DFT results

tetragonal Cu2SrO2 (space group No. 141) was studied in PBE, where its volume equals 15 Å³/atom.
orthorhombic gadolinium scandate (GdScO3) (space group No. 62) was studied in vdW-DF3-opt2, where its calculated band gap equals 3.3 eV.
In experiments on NbCsB2O6 (Pmn21), a = 7.527, b = 3.988, c = 9.717 Å (diffraction, on the paper's own axes). Within HSE06, orthorhombic NbCsB2O6 (space group No. 31) is found to have a lattice constant a of 7.559 Å, a lattice constant b of 4.034 Å and a lattice constant c of 9.791 Å.
Within r2SCANh, monoclinic BiTl2P2S7 (space group No. 15) is found to have a calculated band gap of 3.0 eV.
As measured, NaFeO2 (Pna21) has an ordered moment of 4.2 μB (β, for Fe, 290 K). Within PBE0, orthorhombic sodium ferrite (NaFeO2) (space group No. 33) is found to have a spin moment of Fe of 3.74 μB.
Within PBEsol, orthorhombic sulfate of potash (remark: the highest of several in any direction) is found to have a LO phonon at Γ of 1166 cm⁻¹.
When AgTlCs2Br6 (Fm-3m) is measured, a = 11.08 Å. double perovskite AgTlCs2Br6 was studied in r2SCAN+D4, where its lattice constant a equals 11.106 Å.
Within revTPSS, rock-salt strontium telluride is found to have a volume of 37 Å³/atom.
Within r2SCANh, tetragonal Sr-122 (SrFe2As2) (space group No. 139) (remark: in its own antiferromagnetic order) is found to have a magnetic moment of 0.0 μB/atom.
Experimentally, Tc (P63/mmc) has a Debye temperature of 422 K (298 K). hexagonal close-packed technetium was studied in HSE06, where its Debye temperature equals 466 K.
Experimentally, Ru2Si3 (Pbcn) has a band gap of 1.04 eV (orthorhombic, single crystal, from electrical measurements). Ru2Si3 (space group Pbcn) was studied in r2SCAN0, where its calculated least direct gap equals 1.81 eV.
As measured, Ti2GeC (P63/mmc) has a bulk modulus of 211 GPa (MAX phase). Within AM05, Ti2GeC MAX phase (space group No. 194) is found to have a bulk modulus of 169 GPa.
Experiment gives ReSi1.75 (alloy) a band gap of 0.16 eV (single crystal, from high-temperature intrinsic region, resistivity vs temperature). Within HISS, Re4Si7 (space group Cm) (on the r2SCAN structure) is found to have a calculated band gap of 0.5 eV.
Within r2SCAN+D4, cubic elpasolite MnKCs2F6 is found to have a magnetic moment of 0.4 μB/atom.
Measurements on CaTiO3 (Pm-3m) find a = 3.81 Å (E2_1 (perovskite type)). cubic calcium titanium oxide (space group No. 221) was studied in revPBE, where its lattice constant a equals 3.907 Å.
Experimentally, BaBr2 (Pnma) has a volume of 33.90 Å³/atom (diffraction). orthorhombic barium bromide (space group No. 62) was studied in B3LYP, where its volume equals 37 Å³/atom.
Experimentally, RbAuCl4 (C2/c) has an optical gap of 2.37 eV (layered ABX4 type, monoclinic, powder absorption spectroscopy). Within BLYP, monoclinic rubidium tetrachloroaurate (RbAuCl4) (space group No. 15) is found to have a calculated band gap of 1.8 eV.
Within LC-ωPBE, monoclinic Ba2RbP5O15 (space group No. 7) (on the r2SCAN structure) is found to have a calculated least direct gap of 12.86 eV.
Measurements on BiAgP2S6 (P-1) find a band gap of 1.7 eV (powder, 295 K, diffuse reflectance). triclinic BiAgP2S6 (space group No. 2) (on the r2SCAN+rVV10 structure) was studied in evGW0, where its calculated least direct gap equals 2.43 eV.
Within PBE0, tetragonal ZnCa2Si2O7 (space group No. 113) is found to have an electronic permittivity of 2.75.
When LiI (Fm-3m) is measured, the volume is 27.00 Å³/atom (diffraction). cubic lithium iodide was studied in revPBE, where its volume equals 29 Å³/atom.
In the lab, ZnSe (F-43m) shows a shear modulus of 29 GPa (polycrystal, 298 K), a Young's modulus of 70.97 GPa, a Poisson's ratio of 0.28 (sphalerite, CVD material), a C11 of 86.4 GPa (cubic) and a C12 of 49.8 GPa (cubic). Within r²SCAN, zinc-blende ZnSe (space group F-43m) is found to have an isotropic shear modulus of 30.1 GPa, an isotropic Young's modulus of 78.2 GPa, an isotropic Poisson's ratio of 0.300, an elastic constant C11 of 90.1 GPa, an elastic constant C12 of 52.7 GPa and an elastic constant C13 of 52.7 GPa.
In the lab, Nb2CAs (P63/mmc) shows a Debye temperature of 520 K (211 MAX phase, calorimetric). Within r2SCAN0, Nb2CAs MAX phase (space group P63/mmc) is found to have a Debye temperature of 598 K.
In experiments on Cs2AgBiBr6 (Fm-3m), the highest zone-centre phonon is 175 cm⁻¹ (single crystal, Raman spectroscopy at 532 nm). cubic CABB (Cs2AgBiBr6) (space group No. 225) was studied in rev-vdW-DF2 (remark: without LO-TO splitting), where its highest zone-center phonon equals 173 cm-1.